DFT results

Compound & Space group & Method & Longitudinal speed of sound [km/s] & Transverse speed of sound [km/s] & Debye temperature [K] & experiment \\
\hline
HgCr2Se4 & Fd-3m & LDA & 4.07 & 1.89 & 229 & Debye temperature = 540 K (spinel, high temperature range) \\
spinel CuRh2S4 & Fd-3m & r²SCAN+D3 & 5.54 & 2.53 & 332 & - \\
Ba2NiWO6 & Fm-3m & optB86b-vdW & 5.52 & 3.06 & 430 & - \\
chalcopyrite cadmium tin arsenide & I-42d & vdW-DF3-opt2 & 3.83 & 2.03 & 218 & transverse speed of sound = 2.06 km/s, Debye temperature = 234 K (from lattice thermal conductivity and specific heat near 4 K) \\
bcc chromium & - & LDA & 7.80 & 4.14 & 616 & longitudinal speed of sound = 6850 m/s (A2 (bcc), 323 K), transverse speed of sound = 4.005 km/s (polycrystal, 293 K), Debye temperature = 630 K (low-temperature value) \\
PtHg2 & P4/mmm & BLYP & 2.49 & 1.07 & 118 & Debye temperature = 167 K (tetragonal, from recoil-free fraction, two-phase HgPt + Hg2Pt sample, 199Hg Mössbauer spectroscopy) \\
CsCl-type cesium bromide & - & rev-vdW-DF2 & 2.58 & 1.50 & 146 & longitudinal speed of sound = 2.478 km/s (CsCl type, single crystal, 298 K, Hill average of single-crystal constants, ultrasonic pulse), transverse speed of sound = 1.413 km/s (CsCl type, single crystal, 286 K, Hill average of single-crystal constants, ultrasonic pulse), Debye temperature = 148 K \\
lutetium nickel borocarbide (LuNi2B2C) & I4/mmm & vdW-DF-cx & 5.91 & 2.97 & 448 & Debye temperature = 360 K (calorimetric, specific heat) \\
alpha-tin monosulfide & Pnma & r²SCAN & 3.14 & 1.91 & 208 & longitudinal speed of sound = 3715 m/s, or 3.715 km/s (ultrasonic pulse echo), transverse speed of sound = 1701 m/s (ultrasonic pulse echo), Debye temperature = 270 K (orthorhombic, 80 K) \\
B3 aluminum arsenide & - & revPBE & 5.76 & 3.35 & 381 & longitudinal speed of sound = 5.7 km/s (approximate, derived from GaAs/AlAs superlattice line frequencies with elastic model, along growth axis, Raman folded acoustic phonons), Debye temperature = 417 K (sphalerite) \\
strontium (Sr) & Fm-3m & GGA-PBEsol & 2.82 & 1.61 & 132 & longitudinal speed of sound = 2780 m/s (293 K), transverse speed of sound = 1520 m/s, Debye temperature = 147 K (compiled low-temperature limit) \\
hexagonal indium nitride & - & r²SCAN & 5.61 & 2.88 & 383 & Debye temperature = 660 K (wurtzite, calorimetric, calorimetry) \\
Ti2AlC MAX phase & P63/mmc & BLYP & 8.17 & 5.11 & 688 & longitudinal speed of sound = 8.59 km/s (polycrystal, resonant ultrasound spectroscopy), transverse speed of sound = 5400 m/s, or 5.4 km/s (211 MAX phase), Debye temperature = 732 K (polycrystal, from elastic constants, ultrasonic speeds of sound) \\
strontiofluorite (strontium fluoride) & - & rVV10 & 5.27 & 2.81 & 367 & longitudinal speed of sound = 5.21 km/s (fluorite, polycrystal), transverse speed of sound = 2.844 km/s (fluorite, 300 K, Hill average of single-crystal constants, ultrasonic pulse), Debye temperature = 380 K \\
EuIn2As2 & P63/mmc & revPBE+D3 & 3.61 & 2.02 & 223 & - \\
PtHg & P4/mmm & GGA-PBE & 3.26 & 1.38 & 176 & PtHg (tetragonal, P4/mmm): Debye temperature = 206 K (199Hg Mössbauer recoil-free fraction) \\
L12 Cu3Au & Pm-3m & r²SCAN+D4 & 4.39 & 2.09 & 295 & Debye temperature = 284 K \\
rutile NiF2 & P42/mnm & LDA & 6.24 & 2.81 & 419 & longitudinal speed of sound = 6.147 km/s (rutile, 300 K, isotropic Hill average from single-crystal elastic constants, ultrasonic pulse), transverse speed of sound = 3.088 km/s (rutile, 300 K, isotropic Hill average from single-crystal elastic constants, ultrasonic pulse), Debye temperature = 459 K (single crystal, from elastic constants) \\
copper (Cu) & Fm-3m & vdW-DF2 & 4.27 & 2.02 & 282 & longitudinal speed of sound = 4700 m/s, or 4.7 km/s (mean value), transverse speed of sound = 2325 m/s (fcc), Debye temperature = 345 K (calorimetric) \\
PbTaSe2 & P-6m2 & RPBE & 3.05 & 1.59 & 168 & Debye temperature = 145 K (single crystal, calorimetric, low-temperature heat capacity) \\
alpha-cobalt & P63/mmc & GGA-PBEsol & 6.59 & 3.60 & 546 & longitudinal speed of sound = 5.88 km/s (293 K), transverse speed of sound = 3000 m/s, Debye temperature = 445 K (low-temperature value) \\
YNiSi3 & Cmmm & BLYP & 6.65 & 3.98 & 506 & Debye temperature = 466 K (orthorhombic Cmmm, single crystal, calorimetric, thermal relaxation calorimetry) \\
scheelite calcium tungstate & - & GGA-PBEsol & 4.47 & 2.28 & 321 & longitudinal speed of sound = 4.616 km/s (tetragonal, 293 K, Hill average of single-crystal elastic constants), transverse speed of sound = 2.472 km/s (tetragonal, 293 K, Hill average of measured adiabatic single-crystal elastic constants), Debye temperature = 348.1 K (tetragonal, 295 K, from elastic constants, Hill average of measured adiabatic single-crystal elastic constants) \\
osmium (Os) & P63/mmc & PBE+D3 & 5.93 & 3.51 & 481 & longitudinal speed of sound = 5750 m/s (polycrystal, 293 K), transverse speed of sound = 3340 m/s (hcp), Debye temperature = 500 K (hexagonal) \\